{"formula": "Ru2Zr3HfN6", "sg": "P-3m1, no. 164", "xc": "DFT-PBEsol", "density of states N(E) averaged over approximately E_F ± 0.4 eV [states/eV per atom]": 0.480}
{"formula": "Au2AgN", "sg": "P4/mmm, no. 123", "case": "biaxially strained by +1% in the (001) plane", "xc": "DFT-PBEsol", "lattice constant c [Å]": 4.304, "volumetric mass density [g/cc]": 11.13, "maximum first-shell bond length around nitrogen [Å]": 2.152, "out-of-plane strain normal to (001) [%]": -0.638}
{"formula": "Si3Ge5", "sg": "Cm", "case": "+1% biaxial strain in the (001) plane", "xc": "PET-OMat-S (machine-learned potential)", "strain-induced change in total energy [meV atom⁻¹]": 2.058, "half-trace of the in-plane stress tensor (compression negative) [GPa]": 1.429}
{"formula": "Sn5S4Se", "sg": "Immm", "case": "+2% biaxial strain in the (001) plane, other dimensions held", "xc": "PET-MAD-S 1.6 (machine-learned potential)", "strain-induced change in total energy [meV atom⁻¹]": 7.500, "half-trace of the in-plane stress tensor (compression negative) [GPa]": 2.279}
{"formula": "Ni8CoFe2Mn", "sg": "Pmm2, no. 25", "case": "+1.2% [010] uniaxial strain", "xc": "DFT-PBE", "V/N [Å³ per atom]": 11.2}
{"formula": "FeSiO3", "sg": "C2/c", "measured": "FeSiO3 (Pbca): volume = 10.94 Å³/atom (297 K, diffraction)", "xc": "PBE+U", "V/N [Å³ per atom]": 11.7}
{"formula": "TlScS2", "sg": "P63/mmc", "xc": "SevenNet-0 (machine-learned potential)", "K_0 [GPa]": 42}
{"formula": "InPS4", "sg": "I-4, no. 82", "case": "biaxially strained by -1.5% in the (100) plane", "measured": "unstrained InPS4 (I-4): band gap = 3.44 eV", "xc": "HSE06@PBE", "calculated lowest direct bandgap [eV]": 3.465}
{"formula": "NiCoFe", "sg": "Imm2, no. 44", "case": "+1.5% [010] uniaxial strain", "xc": "DFT (LDA)", "calculated energy band gap [eV]": 0.00}
{"formula": "ThSbTe", "sg": "P4/nmm, no. 129", "xc": "DFT (LDA)", "density of states N(E) averaged over approximately E_F ± 0.2 eV [states/eV per atom]": 0.492}
{"formula": "TiYO3", "sg": "R-3c, no. 167", "measured": "TiYO3 (Pnma): saturation moment per atom = 0.166 μB (single crystal)", "xc": "DFT-PBE", "total magnetic moment per atom [μB/atom]": 0.20}
{"formula": "ZnHgTe2", "sg": "R3m, no. 160", "case": "biaxially strained by +1.2% in the (11-20) plane", "xc": "MACE-MPA-0 (machine-learned potential)", "V/N [Å³ per atom]": 33.8}
{"formula": "Cu2SrO2", "sg": "I4_1/amd, no. 141", "case": "biaxially strained by -0.8% in the (001) plane", "xc": "rigid-ion Morse (force field)", "remark": "doubtful: it relaxed to a cell whose proportions differ from the given one's by over 8%", "strain-induced change in total energy [meV atom⁻¹]": 0.546, "half-trace of the in-plane stress tensor (compression negative) [GPa]": -0.818}
{"formula": "MgNa2Se2", "sg": "Ibam, no. 72", "case": "-2.4% [001] uniaxial strain", "xc": "PBE0", "calculated energy band gap [eV]": 3.82}
{"formula": "NbRuN2", "sg": "P3m1, no. 156", "case": "pressure: 10 GPa", "xc": "DFT-PBEsol", "V/N [Å³ per atom]": 11.2}
{"formula": "Y2MgGeO6", "sg": "P4/mmm, no. 123", "case": "cell parameters taken from MgLa2GeO6", "xc": "DFT-PBEsol", "calculated energy band gap [eV]": 2.49}
{"formula": "CuAgNi", "sg": "P3m1, no. 156", "xc": "PET-OMat-S (machine-learned potential)", "remark": "without LO-TO splitting", "maximum zone-center phonon frequency (no LO-TO splitting) [cm^-1]": 245}
{"formula": "InScYN3", "sg": "I4mm, no. 107", "case": "(100)-plane biaxial strain: +2%, cell clamped out of plane", "xc": "DFT-r2SCAN", "remark": "doubtful", "effective mass of electrons [m_e]": 0.35}
{"formula": "FeLaTe3", "sg": "Pm-3m, no. 221", "xc": "r²SCAN+rVV10", "V/N [Å³ per atom]": 28.6}
{"formula": "wurtzite CdS", "sg": "P63mc", "case": "+2.4% uniaxial strain along [0001]", "measured": "unstrained CdS (P63mc): volume = 25.12 Å³/atom (diffraction)", "xc": "DFT-PBEsol", "V/N [Å³ per atom]": 24.9}
{"formula": "CdLaYO4", "sg": "I4mm", "xc": "SevenNet-0 (machine-learned potential)", "V/N [Å³ per atom]": 15.3}
{"formula": "Pb4Ta4C5Ge3", "sg": "P3m1, no. 156", "xc": "rev-vdW-DF2", "density of states N(E) averaged over approximately E_F ± 0.4 eV [states/eV per atom]": 0.545}
{"formula": "Ti2PbSrO6", "sg": "Fm-3m, no. 225", "xc": "DFT-r2SCAN", "effective mass of electrons [m_e]": 0.66}
{"formula": "Ti2NbHfO8", "sg": "Cmm2, no. 35", "xc": "DFT-PBEsol", "V/N [Å³ per atom]": 11.2}